Simulation summary

- Mg2CoAl3 in P63/mmc, hexagonal: HISS+SOC calculated band gap E_g 0.00 eV
- InSbSe3 in Cmc21, orthorhombic, under uniaxial strain of +1.5% in the [100] direction: rVV10 (remark: doubtful: the gap is so narrow that the bands may be crossed or inverted) calculated band gap E_g 0.14 eV [experiment: unstrained InSbSe3 (Pnma): band gap = 0.92 eV (optical measurement)]
- Sc2BiSbSe4Te2 in Cm, monoclinic: PBEsol0 calculated band gap E_g 1.78 eV
- ZrWS4 in Cm, monoclinic: rVV10 calculated band gap E_g 0.00 eV
- LaCuO3 in Ama2, orthorhombic: HLE16 calculated band gap E_g 0.80 eV
- ordered Mg0.25Hg0.5Zn0.25Te in R3m, rhombohedral: WC calculated band gap E_g 0.15 eV
- RuPtCuAl in F-43m, cubic: HISS calculated band gap E_g 0.00 eV
- SrCa2Al in P4mm, tetragonal: DFT-HSE06 calculated band gap E_g 0.00 eV
- ordered Mg0.5Cd0.5S0.5Se0.5 in P3m1, trigonal, at p = 4 GPa: DFT-HSE06 calculated band gap E_g 2.58 eV
- Mo3Al5 in Fmm2, orthorhombic: SCAN calculated band gap E_g 0.00 eV
- ZnTe in P63mc, hexagonal, at p = 4 GPa: RS-DDH calculated band gap E_g 2.47 eV [experiment: ZnTe (F-43m) at ambient pressure: band gap = 2.26 eV]
- Ir2CuPt in Fm-3m, cubic: DFT (LDA) calculated band gap E_g 0.00 eV